According to Boltzmann equation in r2SCAN, Rb2CdO2 (Pbcn) has a fractional contribution of intermode tunnelling to κ_ph at T = 300 K from the phonon Boltzmann equation in r2SCAN of 21.00 %, a ratio of maximum to minimum directional lattice thermal conductivity at 300 K from the Boltzmann transport equation with the r2SCAN functional of 1.71, a lattice thermal conductivity along the least conductive direction at 300 K (BTE, r2SCAN) of 0.93 W/mK, a mean relative spectral width of the phonon modes at 300 K from Boltzmann transport theory at the r²SCAN level of 5.40 %, a directionally averaged lattice thermal conductivity κ_L at 300 K from the r2SCAN phonon BTE of 1.21 W/mK and a r²SCAN κ_l,avg at T = 300 K and grain size d = 20 nm of 0.84 W/mK.

At the r²SCAN level, a LaMg₈Al₄(211) slab (I4/mmm, No. 139) shows a surface energy γ of 0.89 J m-2.

According to HSE06, BaYInO₄ (Pca2₁, No. 29) has a calculated band gap of 3.95 eV.

At the r²SCAN level, a RbScO₂(101̄1) slab (R3̄m, No. 166) shows a surface energy γ of 0.56 J m-2.

According to HSE06, NaCa3RuO6 (R-3c) (remark: without scattering by spins) has a BTE-calculated a-axis lattice thermal conductivity κ_L at T = 300 K at the HSE06 level of 4.00 W/mK, a lattice contribution to the thermal conductivity along b at 300 K (Boltzmann transport, HSE06 hybrid functional) of 4.00 W/mK, a c-axis κ_l at T = 300 K obtained by solving the BTE at the HSE06 level of 4.99 W/mK, an average isotopically pure lattice thermal conductivity at 300 K (BTE, HSE06) of 4.35 W/mK and a κ_L along the highest-κ_L direction (BTE, HSE06, 300 K) of 4.99 W/mK.

At the r²SCAN level, Ba₄Nb₁₄O₂₃ (Cmmm, No. 65) shows a volume of 13.2 Å³/atom. Measurements on it find a volume of 13.10 Å³/atom (diffraction).

At the the Boltzmann equation for a metal (on r2SCAN's electron-phonon coupling, with PBEsol's spin-orbit correction) level, Li₃Ir₂In₃ (R3m, No. 160) shows a r2SCAN electron mean free path at 300 K, including any spin-orbit correction of 10.8 nm, an electron-phonon resistivity ρ_e-ph at T = 300 K of 15.91 micro-ohm cm, an electrical resistivity of a square nanowire 8 nm wide at 300 K (r2SCAN, with any SOC correction) of 26.8 micro-ohm cm, a r2SCAN Drude scattering time τ of electrons at 300 K, including any SOC correction of 13.4 fs, a maximum-to-minimum directional resistivity ratio from r2SCAN with any spin-orbit coupling correction of 2.36 and a r2SCAN electron-phonon resistivity at 300 K in the lowest-resistivity direction, including any SOC correction of 12.85 micro-ohm cm.

According to r2SCAN+U, Ba2CuTeO6 (C2/m) has a volume of 14.2 Å³/atom. Measurements on Ba2CuTeO6 (I4/m) find a volume of 13.50 Å³/atom (diffraction).

According to r²SCAN, Rb2Zn3O4 (C2/c) has a κ_ph,a (300 K, r2SCAN BTE) of 2.08 W/mK, a b-axis κ_l at T = 300 K obtained by solving the BTE with the r²SCAN functional of 2.21 W/mK, a κ_L along c at 300 K (r2SCAN-BTE) of 3.06 W/mK, a phonon mean-free-path at a normalised accumulated thermal conductivity of 0.5 at 300 K (Peierls–Boltzmann equation, r²SCAN) of 25.1 nm, an isotopically pure average lattice thermal conductivity at 300 K (r2SCAN, BTE) of 2.49 W/mK and a τ_4ph⁻¹/τ_tot⁻¹ for heat-carrying modes (r2SCAN-BTE, T = 300 K) of 7.8 %.

According to r²SCAN, Ta₃AlC (Pm3̄m, No. 221) has an enthalpy of formation of -0.14 eV/atom.

According to GGA-PBEsol, B11 ZrAg (P4/nmm, No. 129) has a room-temperature resistivity of 14.5 micro-ohm cm.

At the r2SCAN+rVV10 level, Nd5AlTe4 (I4/m) shows a density of 6.62 g/cm³, a formation energy ΔE_cp relative to the most competing phases of 8 meV per atom and an electronic density of states at the Fermi level N(E_F) of 0.38 per eV per atom.

According to HSE06, Li₃TmS₃ (R3̄, No. 148) has a volume of 18.7 Å³/atom.

According to Boltzmann equation in r2SCAN, with O's mass set to 64, La₃GdO (Pm3̄m, No. 221) (temperature: 300, mass of: O, mass: 64.0) has a mean fractional linewidth ⟨Γ/ω⟩ at T = 300 K from the phonon BTE (r2SCAN, one element assigned a different mass) of 1.40 %, a wave-like tunneling fraction of the lattice thermal conductivity at 300 K from the Boltzmann transport equation in r2SCAN with the mass of one element altered of 2.00 %, a 4-phonon to total scattering rate ratio τ_4ph⁻¹/τ_tot⁻¹ for heat-carrying modes with one element's mass rescaled (phonon BTE, r2SCAN, 300 K) of 10.0 % and a phonon mean free path at 50% cumulative lattice thermal conductivity at 300 K (BTE, r2SCAN, one element's mass changed) of 20.6 nm.

At the r2SCANh level, CaLaMgTaO₆ (Pc, No. 7) (remark: without LO-TO splitting) shows a highest Γ-point phonon frequency of 790 cm-1.

According to r2SCAN, from the optical spectrum, Ca₉Bi₃N₂ (P3̄m1, No. 164) has a conduction-electron plasma energy of 2.11 eV.

According to phonons alone in r2SCAN, at 300 K, Na3Pt7B2 (R-3m) has a mean free path of conduction electrons at 300 K with the r2SCAN meta-GGA of 6.7 nm.

According to r²SCAN, a Sc₆SiS₅(101̄) slab (C2/m, No. 12) has a surface energy γ of 0.69 J m-2.

At the r2SCAN+rVV10 level, Cu2MgSnTe4 (I-42m) shows a κ_ph,a (300 K, r2SCAN BTE) of 6.46 W/mK, a b-axis κ_l at T = 300 K obtained by solving the BTE with the r²SCAN functional of 6.46 W/mK, a κ_L along c at 300 K (r2SCAN-BTE) of 5.08 W/mK, a phonon mean-free-path at a normalised accumulated thermal conductivity of 0.5 at 300 K (Peierls–Boltzmann equation, r²SCAN) of 109.2 nm, an isotopically pure average lattice thermal conductivity at 300 K (r2SCAN, BTE) of 6.11 W/mK and a 4-phonon to total scattering rate ratio τ_4ph⁻¹/τ_tot⁻¹ for heat-carrying modes at 300 K (r2SCAN with dispersion correction) of 17.9 %.

According to r²SCAN, a Sr₄Nb₂O₉(0001) slab (P6₃/m, No. 176) has an ionization potential (IP) of 3.80 eV.

According to strained cells' levels (r2SCAN, without spin-orbit coupling), AgCdGaTe₃ (Cc, No. 9) (temperature: 600, bands: hse06, carriers: electrons, doping: 19) has a deformation potential Ξ of the conduction band of 5.9 eV.

According to HSE06, ordered MgSe₀.₈S₀.₂ (Immm, No. 71) (temperature: 300) has a c-axis κ_l at T = 300 K obtained by solving the BTE at the HSE06 level of 4.72 W/mK.

According to r²SCAN, TcNi₂ (Immm, No. 71) has a density of 10.26 g/cm³, a formation energy ΔE_cp relative to the most competing phases of 70 meV per atom, a cohesive energy of 5.15 eV/atom and an electronic density of states at the Fermi level N(E_F) of 0.70 per eV per atom.

According to r²SCAN, a paraelectric LiNbO₃(011̄5) slab (remark: perhaps lowered by a distortion) has a surface energy γ of 0.91 J m-2.

At the r²SCAN level, LuPtSn (P6̄2m, No. 189) shows an enthalpy of formation of -1.13 eV/atom.

According to r²SCAN, AgGaTeSe (I2₁2₁2₁, No. 24) has a density of 5.76 g/cm³, a formation energy ΔE_cp relative to the most competing phases of 14 meV per atom and a cohesive energy of 3.05 eV/atom.

At the r²SCAN level, the (510) surface of Sr3Cu4Zn4 (Immm) shows a surface energy γ of 0.76 J m-2.

At the r²SCAN level, Fe₄Al (I4/m, No. 87) shows a volume of 12.0 Å³/atom.

According to r²SCAN, ScRu₄Ga₃ (Im3̄m, No. 229) (remark: the magnetic order is undecided) has a highest magnetic moment on any atom of 0.22 Bohr magnetons, a magnetic polarization J of 0.09 T, an abs(P(E_F)) of 16 % and an energy of the lowest non-ferromagnetic order relative to the ferromagnetic state of 2 meV per magnetic atom.

At the r²SCAN level, Ce₂Pt₈B (Amm2, No. 38) (remark: the magnetic order is undecided) shows a magnetic moment per atom of 0.15 μB/atom.

According to r2SCAN+rVV10, kermesite (Sb2OS2) (P-1) has a calculated band gap of 1.50 eV.

According to HSE06+D3, CsSeH (R3m, No. 160) has a calculated band gap of 3.76 eV.